Calculated properties

| Crystal | Space group | System | Method | Remark | Computed band gap [eV] | experiment |
|---|---|---|---|---|---|---|
| Sn3GeTe4 | P2/c | uniaxial ε_[001] = +3%, ε_⊥ = 0 | GGA-PBEsol | - | 0.00 | - |
| NiRhPdGa | F-43m | -2% biaxial strain in the (001) plane | TM | - | 0.00 | - |
| GaAl3BP5 | Cm | ε_[001] = -2%, uniaxial | HSE | - | 1.65 | - |
| GaIn5Sb3As3 | Cm | - | HSE | - | 0.00 | - |
| WSnSeS3 | - | sheet, on the lattice of WReSeS3 | r2SCAN+rVV10 | - | 0.00 | - |
| C4H6N4O3S2 | P-1 | at 2 gigapascals | HSE06+D3 | - | 4.37 | - |
| In6P4AsSb | P3m1 | - | GGA-PBEsol | - | 0.00 | - |
| PbBa2Te3 | P-3m1 | +2% biaxial (0001) strain at constant perpendicular cell length | TPSS | - | 1.69 | - |
| TaMnSr2O6 | Fm-3m | - | LDA+U | - | 0.00 | - |
| VZr2HfN4 | C2 | ferromagnetically ordered | HSE | - | 0.00 | - |
| TiScNa2O4 | P2/m | +2.4% (001) biaxial strain | PBEsol+DMFT | - | 0.67 | - |
| Mg6Si2NF | Fm-3m | -1.6% (111) biaxial strain | SG4 | - | 0.00 | - |
| C6H12Cl2HgN4Te3 | P-1 | - | HSE06+D3 | - | 2.66 | - |
| C10H10Fe | P21/c | - | HSE06+D3(BJ) | - | 4.87 | - |
| Hg2PbSeTe2 | P3m1 | - | PBE0 | - | 0.92 | - |
| FeCuCa2O3Se | P4/nmm | - | r²SCAN | - | 0.00 | - |
| B6As5Sb | Cm | - | DFT-LDA | - | 0.85 | - |
| ZrHgCu2S2Te2 | C2 | ε_[001] = -1.5%, uniaxial | revPBE0 | - | 1.68 | - |
| Mn2PbSTe2 | Imm2 | - | evGW0@r2SCAN | not the ground state | 1.32 | - |
| CuAg2PO4 | P1 | ε_[001] = -1.6%, uniaxial | ωB97X | - | 6.67 | - |
| Cu6AgPt | P4/mmm | - | r²SCAN | - | 0.00 | - |
| Hg2Mg2SSe3 | R3m | ε_[1-100] = +1.5%, uniaxial | HSE | - | 0.89 | - |
| SrAg2GeS2Se2 | P1 | - | HSE | - | 1.16 | - |
| Al3InAs2P2 | Pm | - | LAK | - | 2.23 | - |
| YAgSSe | P21 | - | AM05 | - | 1.05 | - |
| Ga2B3N5 | Cm | +1.5% biaxial (010) strain at constant perpendicular cell length | GGA-PBEsol | - | 2.71 | - |
| V2NiSe6 | C2/m | - | HSE | - | 0.00 | - |
| Ga2B2P3Sb | R3m | lattice parameters set to Al2B2P3Sb values | DFT-LDA | - | 0.63 | - |
| orthorhombic Sb2Se3 | - | applied [001]–[010] shear of +1.5% | r2SCAN+D4 | - | 1.15 | unstrained Sb2Se3 (orthorhombic, (Sb2Se3)n ribbons along c, Pnma): band gap 1.29 eV (single crystal, 300 K, optical absorption) |
| C18H10Cl2N2 | P21/c | - | DD-r2SCANH | - | 3.96 | - |
| SiS2 | P-3m1 | on the lattice of SiSe2 | r2SCAN+D3(BJ) | - | 1.40 | - |
| InCd2SbO6 | R3 | ε_[0001] = +0.75%, uniaxial | sX-LDA | - | 2.22 | - |